DFT results

Q: What does isotropic Eliashberg theory in r2SCAN give for molybdenum boride (MoB) (space group Pnma) (spin-orbit: if heavy)?
A: The isotropic Eliashberg Tc is 12.8 K.

Q: What does r2SCAN give for C15 GdFe₂?
A: The crystallographic density Dx is 8.88 g cm⁻³, the energy relative to the most stable decomposition products is 8 meV/atom, the E_coh per atom is 4.45 eV per atom and the electronic density of states at the Fermi level N(EF) is 0.85 per eV per atom.

Q: What does r2SCAN+rVV10 give for cesium gallium antimonide (CsGaSb₂) (space group Pna2₁)?
A: The ΔHf is -0.4 eV per atom.

Task: estimate the Boltzmann equation in PET-MAD, on a structure that the potential relaxed and DFT didn't result for LaAsO4 (space group I41/amd) (temperature: 300).
Answer: mean LTC at 300 K (phonon Boltzmann equation, machine-learned force field) 8.92 W m-1 K-1, lattice thermal conductivity along the most conductive direction at 300 K from the Boltzmann transport equation with a machine-learned potential 12.26 W m-1 K-1, lowest directional lattice thermal conductivity at 300 K from the Boltzmann transport equation with a machine-learning interatomic potential 7.24 W m-1 K-1, ratio of maximum to minimum directional lattice thermal conductivity at 300 K from the Boltzmann transport equation with a machine learning interatomic potential 1.69, κL,avg (300 K, isotopically pure, BTE, MLIP) 8.93 W m-1 K-1 and mean relative phonon linewidth at 300 K (BTE, machine-learning potential) 1.33 %

Task: estimate the HSE06+D3 result for (SF₃)(BF₄) (space group R3).
Answer: average volume per atom 18 Å³/atom
Experimentally, (SF3)(BF4) (Pnma) has a volume of 13.77 Å³/atom (diffraction).

Q: What does PBEsol give for Sc₂SbBr₂ (space group P-3m1)?
A: The average volume per atom is 27 Å³/atom.

Task: estimate the HSE06 result for VO(AsO₄) (space group P4/n).
Answer: calculated energy band gap 3.8 eV

Task: estimate the r2SCAN+rVV10 result for the (100) surface plane of potassium sodium aluminum telluride (KNaAl₂Te₄) (space group P4/mcc).
Answer: γ_surf 0.3 J m-2

Q: What does r2SCAN give for cesium magnesium aluminum fluoride (CsMgAl₂F₉) (space group C2/c)?
A: The net spin moment is 0.0 μB/atom.

Q: What does r2SCAN give for samarium rhodium oxide (SmRh₃O₆) (space group C2/m)?
A: The crystallographic density Dx is 7.21 g cm⁻³ and the energy relative to the most stable decomposition products is 54 meV/atom.

Q: What does the bands' velocities (r2SCAN, with PBEsol's spin-orbit correction) give for lithium bismuth telluride (Li₃BiTe) (space group P4/nmm) (spin-orbit: if heavy)?
A: The Drude plasma frequency from r2SCAN, SOC-corrected where applicable is 3.04 eV.

Task: estimate the r2SCAN result for barium hafnium titanium oxide (Ba₄HfTi₃O₁₂) (space group R3m).
Answer: net spin moment 0.0 μB/atom

Task: estimate the Boltzmann equation in r2SCAN result for Be₂PoSe (space group I-42d) (temperature: 300).
Answer: mean phonon thermal conductivity at 300 K calculated with the r2SCAN functional 25.8 W m-1 K-1, smallest principal value of the lattice thermal conductivity tensor at 300 K from the Boltzmann transport equation with r²SCAN 24.98 W m-1 K-1, κph anisotropy ratio (max/min, 300 K, r2SCAN-BTE) 1.10, r2SCAN BTE mode-averaged phonon linewidth normalized by frequency at 300 K 0.50 % and ratio of coherence conductivity κc to total lattice thermal conductivity κL at 300 K (BTE with the r2SCAN functional) 1.00 %

Task: estimate the HSE06 result for lutetium copper tantalum oxide (LuCu₆Ta₇O₂₂) (space group C2) (temperature: 300).
Answer: largest principal value of the lattice thermal conductivity tensor at 300 K (HSE06, phonon BTE) 3.06 W m-1 K-1, HSE06-BTE average κ_lat at 300 K with no isotope scattering 2.76 W m-1 K-1, 4-phonon scattering normalised by total scattering for heat-transporting modes at 300 K (phonon Boltzmann equation, HSE06 hybrid DFT) 10.9 %, κ-weighted median phonon MFP (HSE06, BTE, 300 K) 10.8 nm, lattice contribution to the a-axis thermal conductivity at 300 K (HSE06 + BTE) 2.76 W m-1 K-1 and phononic thermal conductivity κph parallel to the crystallographic b axis at 300 K from the BTE at the HSE06 level 3.06 W m-1 K-1

Q: What does full matrix elements in PBEsol, on HSE06's bands give for Rb4Au3Br (space group Im-3m) (carriers: holes)?
A: The hole mobility μh (full matrix elements) is 100 cm2/V·s.

Task: estimate the r2SCAN, from the optical spectrum result for SrAg₆Al₄Ge₂O₁₂ (space group Cm).
Answer: plasma frequency of the conduction electrons 3.63 eV

Q: What does r2SCAN give for neodymium chromium selenide (NdCrSe₃) (space group Pnma) (remark: 4f moments left out)?
A: The net spin moment is 0.0 μB/atom.

Task: estimate the r2SCAN+rVV10 result for the (110) surface of In5F12 (space group Im-3).
Answer: IP 5.3 eV

Task: estimate the r2SCAN result for LuBO₃ (space group C2/c).
Answer: B0 131 GPa

Q: What does HSE06 give for silver gold tin phosphide (Ag₂AuSn₅P₆) (space group I-42m)?
A: The calculated energy band gap is 1.0 eV.

Q: What does r2SCAN give for the (104) surface of HfTa2ReOsB2 (space group Amm2)?
A: The γ_surf is 3.4 J m-2.

Task: estimate the r2SCAN result for the MgBeSiO₄(121) surface (space group Pnma).
Answer: IP 6.7 eV

Task: estimate the r2SCAN result for the RbCuGeS₃(210) surface (space group P4cc).
Answer: γ_surf 0.2 J m-2

Q: What does HSE06 give for PdGe₃O₈ (space group Cmmm)?
A: The average volume per atom is 10 Å³/atom.

Task: estimate the r2SCAN result for actinium phosphide (AcP) (space group P6₃/mmc).
Answer: average volume per atom 32 Å³/atom

Task: estimate the r2SCAN result for CuPN₂ (space group R-3m).
Answer: electronic dielectric permittivity εel (r2SCAN meta-GGA) 9.65

Task: estimate the r2SCAN result for lanthanum ruthenium silicide (LaRuSi₃) (space group Cmmm).
Answer: average volume per atom 19 Å³/atom

Task: estimate the r2SCAN result for ruthenium silicide (RuSi₂) (space group Cmce).
Answer: r2SCAN-BTE κl ∥ a at 300 K 21.38 W m-1 K-1, b-axis κl at T = 300 K obtained by solving the BTE with the r²SCAN functional 19.62 W m-1 K-1, c-axis lattice thermal conductivity at 300 K from the Boltzmann transport equation with r2SCAN 18.79 W m-1 K-1, r2SCAN BTE mean free path Λ50 at 50% thermal conductivity accumulation at 300 K 65.1 nm, mean κ_lat at 300 K with no phonon–isotope scattering (r2SCAN phonon BTE) 21.02 W m-1 K-1 and Γ_4ph/Γ_total of heat-carrying phonons at 300 K (r2SCAN, BTE) 2.0 %

Q: What does r2SCAN give for Sb₄B₂O₉ (space group P2₁) (gap: HSE06, wavelength: 589, thickness: 500)?
A: The calculated Kane energy EP of the lowest direct interband transition is 0.00 eV.

Q: What does r2SCAN give for B1 ThSb?
A: The crystallographic density Dx is 9.07 g cm⁻³, the energy relative to the most stable decomposition products is -66 meV/atom, the E_coh per atom is 5.32 eV per atom and the electronic density of states at the Fermi level N(EF) is 0.74 per eV per atom.

Q: What does r2SCAN+rVV10 give for MgP4Te (space group Pc)?
A: The net spin moment is 0.0 μB/atom.

Q: What does r2SCAN give for Ti₆NbCN₆ (space group P6₃/mmc)?
A: The B0 is 297 GPa.